Computed values

Calculations on Hf3S5Se (P31m) with PBE+D3(BJ) yield a mean electronic relative permittivity of 9.593 and a long-wavelength refractive index (mean over directions) of 3.097.

With r2SCAN, we obtain for Mg2Zn4S3Te3 (Cm) (remark: doubtful) a mean electronic relative permittivity of 5.828 and a long-wavelength refractive index (mean over directions) of 2.414.

With PBEsol, we obtain for TiGeSi2N4O2 (P1) a mean electronic relative permittivity of 4.257.

Calculations on Ba2HfO6Pb (P4/mmm) with PBEsol yield a mean electronic relative permittivity of 5.309.

With PBEsol, we obtain for cubic caesium cadmium chloride a mean electronic relative permittivity of 3.571, a long-wavelength refractive index (mean over directions) of 1.890 and a birefringence (extraordinary less ordinary index) of 0.000. In experiments on CsCdCl3 (P63/mmc), the refractive index is 1.737 (at 589 nm, in the basal plane, grain immersion in white light).

With r2SCAN, we obtain for Ga2InN7Sc2Y2 (Imm2) a mean electronic relative permittivity of 8.636 and a long-wavelength refractive index (mean over directions) of 2.939.

With r2SCAN, we obtain for Cl6LuY (C2) a mean electronic relative permittivity of 2.837.

With PBEsol, we obtain for HfO3Zn (R3c) a mean electronic relative permittivity of 4.762, a long-wavelength refractive index (mean over directions) of 2.182 and a birefringence (extraordinary less ordinary index) of -0.027.

With PBEsol, we obtain for BaSrTe2O6 (Pm) a mean electronic relative permittivity of 4.362 and a long-wavelength refractive index (mean over directions) of 2.088.

With PBEsol, we obtain for AlInO3 (R3c) a mean electronic relative permittivity of 4.213, a long-wavelength refractive index (mean over directions) of 2.053 and a birefringence (extraordinary less ordinary index) of -0.064.

With PBE, we obtain for MgO (P42/mnm) a mean electronic relative permittivity of 2.913. In experiments on MgO (rocksalt, Fm-3m), the electronic permittivity is 2.95 (single crystal, 295 K, infrared reflectance).

With PBE, we obtain for cubic calcium fluoride a mean electronic relative permittivity of 2.264, a long-wavelength refractive index (mean over directions) of 1.505 and a birefringence (extraordinary less ordinary index) of 0.000. As measured, it has an electronic permittivity of 2.045 (fluorite) and a refractive index of 1.434 (average index). As measured, CaF2 (Fm-3m) has a size of the birefringence of 0.0025 (evaporated film, from columnar microstructure, optic axis normal to film).

Calculations on Rb2NiF6 (Fm-3m) with PBEsol yield a mean electronic relative permittivity of 2.357.

With PBE, we obtain for O6Pb2SnZr (Fm-3m) a mean electronic relative permittivity of 6.461, a long-wavelength refractive index (mean over directions) of 2.542 and a birefringence (extraordinary less ordinary index) of 0.000.

With PBE, we obtain for HfZrTi2O8 (P2) a mean electronic relative permittivity of 5.327 and a long-wavelength refractive index (mean over directions) of 2.308.

Calculations on O4TiZr (P21/c) with PBEsol yield a mean electronic relative permittivity of 6.450 and a long-wavelength refractive index (mean over directions) of 2.540. Experimentally, O4TiZr (Pbcn) has a refractive index of 2.2 (film, at 500 nm).